Calculations on trigonal CuInSn [#156] with PET-OMat-S (machine-learned potential) yield a lowest optical phonon frequency at Γ (imaginary shown as negative) of 55.59 cm⁻¹.

Calculations on Ge [P43212] (-0.75% uniaxial strain along [110]) with Tersoff (force field) yield a mean atomic volume of 22 Å³/atom. Measurements on unstrained Ge (P43212) find a volume of 20.45 Å³/atom (diffraction).

With PBE, we obtain for TaVSe5 [I4mm] (at 4.5 GPa) a total magnetic moment per atom of 0.0 Bohr magnetons per atom.

With PET-OMAD-S (machine-learned potential), we obtain for CuAu-type copper indium sulfide (+1% uniaxial deformation along [100]) a mean atomic volume of 21 Å³/atom. Experiment gives unstrained CuInS2 (I-42d) a volume of 21.22 Å³/atom (diffraction).

Calculations on cubic RuRhNiAl [#216] with PBEsol (remark: without LO-TO splitting) yield a highest Γ-point phonon frequency of 333 cm⁻¹.

Calculations on trigonal HfTiNbN3 [#156] with PBEsol yield a near-Fermi-level density of states (DOS, window half-width ≈ 0.2 eV) of 0.400 states/eV per atom.

Calculations on cubic perovskite BaMoO3 [#221] with r²SCAN yield a cell parameter a of 4.042 angstrom, a crystallographic density D_x of 7.073 g/cc and a mean nearest-neighbour (NN) spacing of 2.188 angstrom. In the lab, it shows a = 4.04 Å (perovskite type) and a density of 7.08 g/cm³ (cubic perovskite, theoretical density).

With PBE, we obtain for tetragonal zirconium orthosilicate (ZrSiO4) [#113] a crystallographic density D_x of 4.857 g/cc, a mean nearest-neighbour (NN) spacing of 1.847 angstrom, a cell parameter a of 4.549 angstrom, a c of 6.057 angstrom and a ⟨d⟩ from the Zr site to its 6 NNs of 2.094 angstrom. Experimentally, ZrSiO4 (zircon, I41/amd) has a density of 4.56 g/cm³ (theoretical density).

With rev-vdW-DF2, we obtain for InB3N4 [P-6m2] a mean atomic volume of 12 Å³/atom.

With vdW-DF-C09, we obtain for hexagonal NbPCl [#187] (remark: doubtful: it includes the strain energy of another functional's geometry) a formation energy of -0.7 eV per atom.

Calculations on trigonal ordered Hg0.25Zn0.75S [#156] (under biaxial strain of -1% in the (10-10) plane) with PBEsol yield a computed smallest direct gap of 0.854 eV.

With rev-vdW-DF2, we obtain for orthorhombic Sn2ScTaO6 [#25] a computed electronic band gap of 1.7 eV.

Calculations on SnSiO3 [P2/c] with r²SCAN yield a crystallographic density D_x of 4.854 g/cc, a mean nearest-neighbour (NN) spacing of 1.732 angstrom, a cell parameter a of 5.339 angstrom, a unit-cell edge length b of 4.773 angstrom, a c of 5.379 angstrom and an interaxial angle β in the conventional cell of 103.5 °.

Calculations on orthorhombic Li7Pb2 [#65] with AM05 yield a mean atomic volume of 19 Å³/atom. As measured, Li7Pb2 (P-3m1) has a volume of 18.66 Å³/atom (diffraction).

Calculations on tetragonal stannic oxide (SnO2) [#139] with LDA yield a computed electronic band gap of 1.4 eV. As measured, SnO2 (P42/mnm) has a band gap of 3.6 eV (300 K, optical).

With PBE, we obtain for tetragonal yttrium tantalate (YTaO4) [#115] an orientationally averaged effective hole mass (harmonic average) of 1.391 m0.